Simulation summary

compound, space group, case, functional, V/N [Å³/atom], experimental value
Na₃BiSe₃, P2₁3, at p = 2 GPa, PET-OMat-S+D3(BJ) (machine-learned potential), 22.6, -
Al₃As₂Sb, P3m1, -, PET-OMAD-S (machine-learned potential), 24.9, -
Nb₂C, P-3m1, "(0001) biaxial strain, ε = +0.5%", PBEsol, 13.9, -
ordered Ge₀.₃₇₅Si₀.₆₂₅, Pm, -, GFN1-xTB (tight binding), 22.8, -
ordered Sn₀.₇₅Si₀.₂₅, P-4m2, -, LDA, 30.3, -
BaTiPt₄, F-43m, -, PET-OMat-S (machine-learned potential), 19.4, -
Li₂NiW₂O₈, P-1, "(010) biaxial strain, ε = +2%", PET-OMat-S (machine-learned potential), 11.1, unstrained Li2NiW2O8 (P-1): volume = 10.34 Å³/atom (diffraction)
ordered SnS₁.₅Se₀.₅, Cm, "(100) biaxial strain, ε = +2.4%", PBE+D3(BJ), 24.0, -
ordered Ta₀.₅Nb₀.₅N, Pm, [100] axis strained uniaxially by -2%, r2SCAN, 11.3, -
ordered GaSb₀.₂₅As₀.₇₅, P3m1, -, PBEsol, 24.1, -
W₂B, Pbcn, -, PBE, 13.2, W2B (I4/mcm): volume = 12.26 Å³/atom (diffraction)
LiZn, P4/mmm, -, PBEsol, 14.1, LiZn (Fd-3m): volume = 15.14 Å³/atom (diffraction)